Calculated properties

NaLa2Ga3GeAs4O2 in P21/m (temperature: 300) was studied in DFT (r2SCAN), where its lattice thermal conductivity along the most conductive direction at 300 K (BTE, r2SCAN) equals 5.78 W/mK, its average lattice thermal conductivity κ$_{L}$ at 300 K without isotope scattering (Boltzmann transport equation, r2SCAN) equals 4.12 W/mK, its four-phonon scattering fraction for heat-carrying modes at 300 K from the Boltzmann transport equation with r2SCAN equals 9.2 %, its thermal-conductivity-weighted median phonon mean free path at 300 K from r2SCAN BTE calculations equals 21.6 nm, its lattice thermal conductivity κ$_{a}$ at 300 K from r2SCAN BTE calculations equals 5.17 W/mK and its lattice contribution to the thermal conductivity along b at 300 K (Boltzmann transport, r2SCAN meta-GGA) equals 5.78 W/mK.
Within Ziman's formula (on r²SCAN's electron-phonon coupling, with PBEsol's spin-orbit correction), Sc$_{3}$BiSb$_{2}$ in P6$_{3}$/mmc is found to have a r2SCAN phonon-limited temperature coefficient of resistivity α at 300 K with any correction for spin-orbit coupling of 0.368 % per K.
Within DFT (r2SCAN), orthorhombic perovskite sodium magnesium hydride is found to have a formation enthalpy of -0.27 eV/atom. Experiment gives NaMgH3 (Pnma) a formation enthalpy of -0.301 eV per atom (from hydrogen's equilibrium pressures).
Cd3Sc2Ge3S12 in P312 was studied in a learned potential, quasi-harmonic to first order, on a structure that the potential relaxed and DFT didn't, where its average linear thermal expansion coefficient at 300 K (machine-learning potential) equals 10.1 ppm/K, its mean α$_{L}$ (ML potential, 300–1000 K) equals 10.8 ppm/K, its Grüneisen γ (300 K, ML potential) equals 0.34, its MLIP-predicted isochoric thermal pressure coefficient at 300 K equals 0.43 MPa/K, its a-axis CTE at 300 K (MLIP) equals 14.9 ppm/K and its linear thermal expansivity parallel to b at T = 300 K (machine-learned force field) equals 14.9 ppm/K.
Within strained cells' stresses (r²SCAN+rVV10), Bi$_{3}$ScS$_{6}$ in R-3 is found to have a longitudinal elastic stiffness given to AMSET of 77 GPa.
The (1 0 3) surface plane of Ba$_{2}$YO$_{4}$ in I4/mmm was studied in DFT (r2SCAN), where its surface energy σ equals 0.39 J/m2.
Within DFT (r2SCAN), Ti$_{3}$TaS$_{4}$ in P-6m2 is found to have a mean atomic volume of 14.9 Å^3/atom.
Within OFR2, VMn$_{2}$Fe in Fm-3m is found to have a theoretical VBM–CBM gap of 0.00 eV.
Within r²SCAN+rVV10, CuPS in P3$_{1}$ is found to have a mean atomic volume of 17.0 Å^3/atom.
Cu2O in Pn-3m (temperature: 300, grain: 50) was studied in Boltzmann equation in r²SCAN+U, where its orientation-averaged phonon thermal conductivity at T = 300 K from r²SCAN+U Boltzmann transport calculations equals 2.96 W/mK, its smallest principal value of the lattice thermal conductivity tensor at 300 K from the Boltzmann transport equation with r²SCAN+U equals 2.96 W/mK, its lattice thermal conductivity anisotropy κ$_{max}$/κ$_{min}$ at 300 K (r2SCAN+U, BTE) equals 1.00, its r2SCAN+U BTE mode-averaged phonon linewidth normalized by frequency at 300 K equals 4.95 %, its relative contribution of phonon coherences to the lattice thermal conductivity at 300 K (BTE, r2SCAN+U) equals 8.33 % and its r2SCAN+U direction-averaged lattice thermal conductivity κ$_{L}$ for 50 nm grains at 300 K equals 2.6 W/mK. Experiment gives it a thermal conductivity of 5.58 W/(m K) (299.6 K, 99.96% pure, large single crystal).
Within hybrid DFT (HSE06), CsAgF2 in P4/mmm (remark: or more) is found to have a m$_{h}$* in the heaviest direction (HSE06) of 50 m_0.
Zr3TiO8 in I-42m was studied in DFT (r2SCAN) (remark: without LO-TO splitting), where its highest Γ-point phonon frequency equals 747 cm^-1.